Simulation summary

Q: What does r2SCAN meta-GGA give for HfAl₂ (Fd3̄m)?
A: The net spin moment is 0.00 μB/atom.

Task: estimate the HSE06 hybrid DFT result for SrOsF8 (P-42m).
Answer: computed minimum direct band gap 2.31 eV

Q: What does GGA-PBE give for Sc₃Te (Pm3̄n)?
A: The net spin moment is 0.00 μB/atom.

Q: What does r2SCAN meta-GGA give for Hf2Be3Ga (R-3m) (no spin)?
A: The cell volume per atom is 13.7 Å^3/atom.

Task: estimate the DFT-LDA result for YNi4Cd (F-43m) (compare: elements).
Answer: volume in the local-density approximation 13.35 Å^3/atom, LDA-calculated formation enthalpy ΔHf at 0 K -0.395 eV atom⁻¹ and maximum local magnetic moment (LDA) 0.00 μ_B

Task: estimate the GGA-PBE result for Na₃Mn₂SbO₆ (C2/m).
Answer: formation enthalpy -1.52 eV atom⁻¹

Task: estimate the r²SCAN+rVV10 result for Cs2RbMnCl6 (P21/c).
Answer: formation enthalpy -2.00 eV atom⁻¹

Q: What does r2SCAN meta-GGA give for CoFeF₆ (P2₁/c)?
A: The cell volume per atom is 12.4 Å^3/atom.

Q: What does r²SCAN+rVV10 give for RbOH·4H2O (Amm2)?
A: The density ρ is 2.32 g/cm3, the energy relative to competing phases is 50 meV/atom and the cohesive energy is 3.54 eV atom⁻¹.

Task: estimate the optB86b-vdW result for K₂MgSbI (P6₃/mmc).
Answer: cell volume per atom 37.5 Å^3/atom

Q: What does r2SCAN meta-GGA give for Na₂Ni₃Se₄ (Immm)?
A: The cell volume per atom is 19.1 Å^3/atom.

Task: estimate the GGA-PBE result for CaAu₂O₄ (I4₁/a).
Answer: net spin moment 0.00 μB/atom

Q: What does r²SCAN+rVV10 give for CsMnCu₃As₂ (Pnma)?
A: The net spin moment is 0.00 μB/atom.

Task: estimate the r2SCAN meta-GGA result for NaLiSi₂O₅ (Pc).
Answer: formation enthalpy -2.77 eV atom⁻¹

Task: estimate the r2SCAN meta-GGA result for NiOsS4 (P21/c).
Answer: net spin moment 0.00 μB/atom

Q: What does r²SCAN+U give for Na3Fe5O9 (P-1) (remark: the magnetic order is undecided)?
A: The net spin moment is 0.00 μB/atom.

Task: estimate the PBEsol+DMFT at 600 K, paramagnetic result for Ba₂TiTaO₆ (Fm3̄m) (double counting: following, kelvin: 600).
Answer: paramagnetic DMFT band gap 0.0 eV, effective mass enhancement from dynamical mean-field theory 1.9, γ_DMFT per f.u. 14.0 mJ/(mol K²), maximum single-axis long-lived local moment of the paramagnetic phase from DMFT 0.5 μ_B and largest unscreened (instantaneous) local moment along one axis within DMFT 1.31 μ_B

Q: What does r2SCAN meta-GGA give for NbV₅Ge₂C (Amm2)?
A: The net spin moment is 0.08 μB/atom.

Q: What does an optimally tuned hybrid (PBE-based) give for CaO₂ (Pna2₁)?
A: The computed Eg,dir − Eg,fund (OT hybrid functional) is 0.05 eV, the tuned short-range Fock exchange fraction α is 37.6 % and the spread of the WF selected for tuning is 1.73 Å².

Q: What does r²SCAN+rVV10 give for GdCu₂ (Imma)?
A: The B0 is 89 GPa.

Q: What does r2SCAN meta-GGA give for Sr₂MgPoO₆ (R3̄)?
A: The net spin moment is 0.00 μB/atom.

Task: estimate the GGA-PBE result for cubic Laves phase SmRu₂.
Answer: cell volume per atom 18.4 Å^3/atom
In the lab, it shows a volume of 18.03 Å³/atom (diffraction).

Task: estimate the r2SCAN meta-GGA result for Li2Cu3S3 (P-6m2).
Answer: net spin moment 0.00 μB/atom

Task: estimate the r²SCAN+U+rVV10 result for MnBr₂ (Pna2₁).
Answer: computed minimum direct band gap 4.23 eV
When MnBr2 (P-3m1) is measured, the band gap is 4.4 eV (film, 1 layer, 1.7 K, scanning tunnelling spectroscopy).

Q: What does GGA-PBEsol give for LiBiSe₂ (P3̄m1) (compare: structure)?
A: The V_PBEsol is 23.63 Å^3/atom and the E_form at the PBEsol level is -0.708 eV atom⁻¹.

Task: estimate the r²SCAN+rVV10 result for NbOF₃ (Imm2).
Answer: net spin moment 0.00 μB/atom

Q: What does r²SCAN+rVV10 give for NaF·3H₂O (Imm2)?
A: The cell volume per atom is 8.0 Å^3/atom.

Task: estimate the PBE0 result for BaSiO3 (Cmc21).
Answer: formation enthalpy -3.10 eV atom⁻¹
In experiments on BaSiO3 (P212121), the formation enthalpy is -1597 kJ/mol (298 K).

Q: What does LDA against the same mixture give for KClO₄ (Pnma) (compare: mixture)?
A: The LDA energy relative to the mixture of competing phases is -109 meV/atom.

Q: What does PBEsol's bands and phonons, by Fröhlich's formula give for SrI₂ (P3̄m1)?
A: The Fröhlich parameter max(αe, αh) is 2.6.

Task: estimate the HSE06 hybrid DFT result for Pt₄Se₃Cl₂ (P3̄m1).
Answer: computed bandgap energy 0.00 eV

Q: What does HSE06 hybrid DFT give for MgH₂ (I4₁/amd)?
A: The cell volume per atom is 11.2 Å^3/atom.
As measured, MgH2 (P42/mnm) has a volume of 10.27 Å³/atom (diffraction).